r2SCAN meta-GGA predicts that Al3Pd2Hf3 [P-62m] (under uniaxial strain of -1% in the [1-100] direction) has an a of 7.075 Å, a cell length c of 3.344 Å, a mass per unit volume of 9.444 g/cm3, an avg. NN distance rNN of 2.749 Å, a shortest Hf–X distance (X in the first shell) of 2.725 Å and a longest Hf bond length in the first coordination shell of 3.344 Å.
DFT (PBEsol) predicts that Au7In2Ga2 [C2/m] (-0.5% biaxial strain in the (001) plane) has an a of 11.97 Å, a cell length b of 8.818 Å, a cell length c of 4.255 Å, a mass per unit volume of 13.64 g/cm3, an avg. NN distance rNN of 2.624 Å and a shortest Ga–X distance (X in the first shell) of 2.558 Å.
HSE06 hybrid DFT gives In2Cu2S3Te [C2] (pressurized to 1 GPa) an a of 12.79 Å, a cell length b of 5.700 Å, a cell length c of 5.682 Å, a mass per unit volume of 5.202 g/cm3, an avg. NN distance rNN of 2.400 Å and a shortest In–X distance (X in the first shell) of 2.478 Å.
DFT (PBEsol) gives SnU [R-3m] (under uniaxial strain of +2.4% in the [0001] direction) an a of 3.070 Å, a cell length c of 16.94 Å, a mass per unit volume of 12.86 g/cm3, an avg. NN distance rNN of 3.070 Å, a shortest Sn–X distance (X in the first shell) of 3.070 Å and a longest Sn bond length in the first coordination shell of 3.333 Å.
r²SCAN+D3(BJ) predicts that RuO4 [C2/c] (at 6 GPa) has an a of 8.634 Å, a cell length b of 4.025 Å, a cell length c of 7.779 Å, a mass per unit volume of 4.540 g/cm3, an avg. NN distance rNN of 1.685 Å and a shortest O–X distance (X in the first shell) of 1.684 Å. Measurements on RuO4 (monoclinic, C2/c) at ambient pressure find a density of 3.29 g/cm³ (relative density).
HSE06+D3 gives C4H8N3O4P [P1] an a of 4.538 Å, a cell length c of 6.582 Å, a mass per unit volume of 1.697 g/cm3 and an avg. NN distance rNN of 1.156 Å. Experiment gives it a = 4.562, b = 6.474, c = 6.593 Å (single crystal, 293 K, single-crystal X-ray diffraction, on the paper's own axes).
r2SCAN meta-GGA gives Sn3Ge2Si7 [Cm] (under uniaxial strain of +1.2% in the [001] direction) an a of 13.41 Å, a cell length b of 4.032 Å, a cell length c of 11.70 Å, a mass per unit volume of 4.053 g/cm3, an avg. NN distance rNN of 2.435 Å and a shortest Sn–X distance (X in the first shell) of 2.544 Å.
r²SCAN+D3(BJ) gives W4Se5S3 [Cm] an a of 26.32 Å, a cell length b of 3.250 Å, a cell length c of 5.620 Å, a mass per unit volume of 8.653 g/cm3, an avg. NN distance rNN of 2.455 Å and a lattice angle β of the conventional cell of 101.7 °.
r²SCAN+rVV10 predicts that Sn2Ta2S7Se [P3m1] has an a of 3.533 Å, a cell length c of 23.99 Å, a mass per unit volume of 5.782 g/cm3, an avg. NN distance rNN of 2.526 Å, a shortest Ta–X distance (X in the first shell) of 2.489 Å and a longest Ta bond length in the first coordination shell of 2.611 Å.
r2SCAN meta-GGA predicts that Ga8Si3GeO4 [C2] (biaxial ε∥ = +3%, (100) plane) has an a of 6.991 Å, a cell length b of 10.83 Å, a cell length c of 7.340 Å, a mass per unit volume of 4.656 g/cm3, an avg. NN distance rNN of 2.160 Å and a shortest Ga–X distance (X in the first shell) of 2.045 Å.
DFT (PBEsol) predicts that PdFeS2 [P-6m2] (pressurized to 8 GPa) has an a of 2.973 Å, a mass per unit volume of 6.814 g/cm3, an avg. NN distance rNN of 2.206 Å, a shortest Pd–X distance (X in the first shell) of 2.234 Å, a longest Pd bond length in the first coordination shell of 2.234 Å and a volume change of -6.116 %.
r2SCAN meta-GGA predicts that Fe2Mn2Sc4Si3Ge [Pm] (biaxial ε∥ = +3%, (010) plane) has an a of 6.878 Å, a cell length b of 3.694 Å, a cell length c of 7.905 Å, a mass per unit volume of 4.615 g/cm3, an avg. NN distance rNN of 2.581 Å and a shortest Ge–X distance (X in the first shell) of 2.532 Å.
r2SCAN meta-GGA predicts that Ti4CrN4 [I4/m] (+1.2% biaxial strain in the (001) plane) has an a of 6.670 Å, a cell length c of 4.210 Å, a mass per unit volume of 5.309 g/cm3, an avg. NN distance rNN of 2.023 Å, a shortest Ti–X distance (X in the first shell) of 2.014 Å and a longest Ti bond length in the first coordination shell of 2.185 Å.
DFT (PBEsol) gives W3Fe [Fm-3m] an a of 6.160 Å, a mass per unit volume of 17.26 g/cm3 and an avg. NN distance rNN of 2.667 Å.
r2SCAN meta-GGA gives AgMg3Ca4Sr4 [P1] an a of 7.027 Å, a cell length b of 8.148 Å, a cell length c of 9.418 Å, a mass per unit volume of 2.399 g/cm3, an avg. NN distance rNN of 3.246 Å and a shortest Mg–X distance (X in the first shell) of 2.865 Å.
HSE06 hybrid DFT predicts that Mg2PbCl6 [P-31m] has an a of 6.495 Å, a cell length c of 6.253 Å, a mass per unit volume of 3.405 g/cm3, an avg. NN distance rNN of 2.551 Å, a shortest Mg–X distance (X in the first shell) of 2.504 Å and a longest Mg bond length in the first coordination shell of 2.504 Å.
HSE06 hybrid DFT predicts that Ba3In2As2P2 [Cm] (-1.5% biaxial strain in the (001) plane) has an a of 14.68 Å, a cell length b of 4.362 Å, a cell length c of 10.21 Å, a mass per unit volume of 5.210 g/cm3, an avg. NN distance rNN of 2.784 Å and a shortest Ba–X distance (X in the first shell) of 3.144 Å.
HSE06 hybrid DFT predicts that ZrBa6O8 [Fm-3m] has an a of 10.74 Å, a mass per unit volume of 5.585 g/cm3 and an avg. NN distance rNN of 2.438 Å.
r2SCAN meta-GGA gives GeSi4C [Imm2] (+0.8% uniaxial strain along [010]) an a of 3.630 Å, a cell length b of 10.98 Å, a cell length c of 5.121 Å, a mass per unit volume of 3.205 g/cm3, an avg. NN distance rNN of 2.076 Å and a shortest Si–X distance (X in the first shell) of 1.899 Å.
HSE06 hybrid DFT predicts that HgPbCdMgSe4 [I-4] (pressurized to 1.5 GPa) has an a of 6.216 Å, a cell length c of 12.40 Å, a mass per unit volume of 5.961 g/cm3, an avg. NN distance rNN of 2.630 Å, a shortest Se–X distance (X in the first shell) of 2.563 Å and a longest Se bond length in the first coordination shell of 2.909 Å.
r2SCAN meta-GGA gives NiPd5Ge4 [Pm] an a of 6.559 Å, a cell length b of 3.237 Å, a cell length c of 7.332 Å, a mass per unit volume of 9.402 g/cm3, an avg. NN distance rNN of 2.445 Å and a lattice angle β of the conventional cell of 90.93 °.
r2SCAN meta-GGA predicts that Cu2InGaTe4 [Fmm2] has an a of 8.683 Å, a cell length b of 8.689 Å, a cell length c of 12.21 Å, a mass per unit volume of 5.928 g/cm3 and an avg. NN distance rNN of 2.618 Å.
r²SCAN+D3(BJ) gives PtTiS4 [P-3m1] an a of 3.482 Å, a cell length c of 21.84 Å, a mass per unit volume of 5.376 g/cm3 and an avg. NN distance rNN of 2.404 Å.
HSE06+D3 gives C16H4Cl4N4 [P-1] an a of 5.845 Å, a cell length b of 6.168 Å, a cell length c of 10.66 Å, a mass per unit volume of 1.775 g/cm3 and an avg. NN distance rNN of 1.314 Å.
r²SCAN+D3(BJ) predicts that Pt2Sn2TiSe10 [C2/m] (pressurized to 1.5 GPa) has an a of 32.25 Å, a cell length b of 3.721 Å, a cell length c of 5.679 Å, a mass per unit volume of 7.141 g/cm3, an avg. NN distance rNN of 2.550 Å and a shortest Ti–X distance (X in the first shell) of 2.578 Å.
r2SCAN meta-GGA predicts that Ru2SrGeAs [Fmm2] (I4mm configuration) has an a of 6.018 Å, a cell length b of 6.019 Å, a cell length c of 10.63 Å, a mass per unit volume of 7.542 g/cm3 and an avg. NN distance rNN of 2.609 Å.
r2SCAN meta-GGA predicts that V2MgO5 [Cmcm] has an a of 3.668 Å, a cell length b of 10.01 Å, a cell length c of 10.99 Å, a mass per unit volume of 3.393 g/cm3, an avg. NN distance rNN of 1.804 Å and a shortest V–X distance (X in the first shell) of 1.633 Å. Experiment gives it a = 3.692 Å (X-ray diffraction, on the paper's own axes).
HSE06 hybrid DFT predicts that Ca4GeTe2S3 [C2] (under uniaxial strain of -1.6% in the [100] direction) has an a of 13.04 Å, a cell length b of 6.072 Å, a cell length c of 9.300 Å, a mass per unit volume of 3.663 g/cm3, an avg. NN distance rNN of 2.761 Å and a shortest S–X distance (X in the first shell) of 2.400 Å.
r2SCAN meta-GGA gives Sn3Pb4Te7 [R3m] (biaxial ε∥ = -3.6%, (0001) plane) an a of 4.402 Å, a cell length c of 81.50 Å, a mass per unit volume of 7.571 g/cm3, an avg. NN distance rNN of 3.183 Å, a shortest Pb–X distance (X in the first shell) of 3.219 Å and a longest Pb bond length in the first coordination shell of 3.240 Å.
DFT (PBEsol) predicts that CuAuPt4Co2 [P4mm] (biaxial ε∥ = -1.5%, (110) plane) has an a of 2.722 Å, a cell length c of 14.74 Å, a mass per unit volume of 17.64 g/cm3, an avg. NN distance rNN of 2.581 Å, a shortest Au–X distance (X in the first shell) of 2.722 Å and a longest Au bond length in the first coordination shell of 2.892 Å.
r2SCAN meta-GGA predicts that gamma-Nb4N3 [I4/mmm] (under uniaxial strain of +0.75% in the [110] direction) has an a of 4.405 Å, a cell length c of 8.606 Å, a mass per unit volume of 8.228 g/cm3, an avg. NN distance rNN of 2.174 Å, a shortest Nb–X distance (X in the first shell) of 2.152 Å and a longest Nb bond length in the first coordination shell of 2.234 Å. In experiments on unstrained Nb4N3 (tetragonal ordered, I4/mmm), a = 4.382, c = 8.632 Å. In experiments on unstrained NbN0.75 (alloy, γ, I4/mmm), the density is 8.32 g/cm³ (pycnometric).
HSE06 hybrid DFT gives Cd3HgSe2Te2 [R3m] (biaxial ε∥ = -2%, (10-10) plane) an a of 4.544 Å, a cell length c of 43.17 Å, a mass per unit volume of 6.265 g/cm3, an avg. NN distance rNN of 2.693 Å, a shortest Te–X distance (X in the first shell) of 2.778 Å and a longest Te bond length in the first coordination shell of 2.819 Å.